First-principles data

Crystal; Symmetry; Case; Theory; Remark; Result; lab value
VWRhPd; Pmmm; -; HSE12; -; "N(E) within ~0.2 eV of E_F 0.413 states/eV per atom; average v_F 6.891 10⁵ m/s; G_VRH 143.6 GPa; VRH-averaged elastic modulus E 368.4 GPa; Hill-averaged Poisson ratio 0.283; longitudinal wave speed c_L in a polycrystal 5.995 km/s"; -
Te2As2S; #166; 1 GPa; ωB97X; -; calculated smallest valence-to-conduction band gap at the same k-point 5.086 eV; -
MgGeP2; #122; -; HSE06; -; mean atomic volume 22.0 Å3/atom; -
Al2AgO3I; #8; -; LDA; doubtful: it includes the strain energy of another functional's geometry; ΔH_f -2.14 eV per atom; -
Sn4S7Te; #6; -; vdW-DF3-opt1; -; mean atomic volume 23.9 Å3/atom; -
NaRbTeCl6; #149; -3.6% uniaxial strain parallel to [1-100]; PBEsol; without LO-TO splitting; highest-frequency Γ mode without LO–TO splitting 276 cm^-1; -
moganite (SiO2); -; -1.5% biaxial strain parallel to (100); r2SCAN; without LO-TO splitting; highest-frequency Γ mode without LO–TO splitting 1196 cm^-1; unstrained SiO2 (P42/mnm): highest zone-centre phonon 966.2 cm⁻¹ (Raman)
B8 MgTe; -; biaxially strained by +3% in the (11-20) plane, cell otherwise fixed; HSE06; -; calculated smallest valence-to-conduction band gap at the same k-point 2.393 eV; unstrained MgTe (F-43m): band gap 3.6 eV
MgCd2STe2; #156; -; PBEsol+D3(BJ); -; reciprocal of the direction-averaged inverse hole effective mass 0.234 mₑ; -
ScZrW4; F-43m; -0.75% biaxial strain in the (111) plane; LDA; -; N(E) within ~0.2 eV of E_F 0.675 states/eV per atom; -
BeGaAlTe4; I-4; +1.6% biaxial strain in the (001) plane; PBEsol+D3(BJ)-ATM+SOC; -; "strain-induced change in total energy 2.968 meV/atom; ⟨σ_∥⟩ (tension positive) 1.068 GPa"; -
CoTe; #194; -; LDA; -; wavenumber of the lowest-lying optical phonon at the Brillouin zone centre (negative if imaginary) 106.2 cm^-1; -
SnSe2; #122; uniaxially strained by -4.5% along [110], zero transverse strain; PBEsol; doubtful: it relaxed to a cell whose proportions differ from the given one's by over 8%; "strain-induced change in total energy 5.254 meV/atom; uniaxial stress (tension positive) -1.415 GPa"; -
SiSn; #156; -; HSE06; -; "ρ_calc 4.497 g/cm³; ⟨d_NN⟩ 2.600 angstrom; lattice parameter a 4.243 angstrom; lattice parameter c 17.38 angstrom; Sn-site bond length averaged over the 4 nearest neighbours 2.601 angstrom"; -
Cu2NiRh; #225; keeping the RhNiZn2 lattice; PBEsol+DMFT; -; calculated band-gap energy 0.00 eV; -
Sn2ZrY3; #115; -; r2SCAN; -; N(E) within ~0.2 eV of E_F 0.772 states/eV per atom; -
ZnAu3; #187; -; rSCAN; -; mean atomic volume 16.8 Å3/atom; ZnAu3 (Cmce): volume 16.26 Å³/atom (diffraction)
Cu3Au-type Mn3Ge; -; +2.4% uniaxial strain parallel to [001]; SCAN+rVV10; -; calculated band-gap energy 0.00 eV; unstrained Mn3Ge (phase not stated): band gap 0 eV (a metal, no gap)
In4WHf; #216; -; HSE06; -; ΔH_f 0.72 eV per atom; -
Zn3CdMgTe5; #44; -; PBEsol0; -; calculated band-gap energy 2.70 eV; -
PbZrO4; #119; -; SCAN0; -; calculated smallest valence-to-conduction band gap at the same k-point 4.208 eV; -
La2CaSe3; #164; -; r2SCAN+SOC; -; N(E) within ~0.2 eV of E_F 0.433 states/eV per atom; -
Fe2YSi2; #139; -; PET-OMAD-S (machine-learned potential); -; incompressibility 142 GPa; -
β-Si3N4; P63/m; -; r2SCAN+D3(BJ); -; "mean electronic dielectric constant ε_∞ 4.005; n_∞ (orientational average) 2.001; refractive index difference n_e − n_o 0.021"; electronic permittivity 4, refractive index 2.05 (β, at 589 nm, least principal value, depends strongly on additives or impurities)
LiLa2AuO2Te2; P-4m2; -; PBEsol; -; mean atomic volume 20.9 Å3/atom; -
GaAg2BSSe3; #1; +1% biaxial strain parallel to (001); r2SCAN; -; "strain-induced change in total energy 0.870 meV/atom; ⟨σ_∥⟩ (tension positive) 0.650 GPa"; -
Au3Rb2KCs3I3; #8; -; PET-MAD-S 1.6 (machine-learned potential); -; incompressibility 10 GPa; -
Mo3C2; #12; -; r2SCAN; doubtful; "electron-phonon interaction constant lambda 1.441; 300 K electron mean free path 1.402 nm"; -
La2C; #164; -; PBEsol; -; ΔH_f -0.13 eV per atom; -
SrSiAsP; #24; -; HSE06; -; electron band mass 0.39 mₑ; -
GaCu5; #65; -; LDA; -; N(E) within ~0.2 eV of E_F 0.307 states/eV per atom; -
Cd2Mg4Te5Se; #1; -; DD-PBE0; -; calculated band-gap energy 2.75 eV; -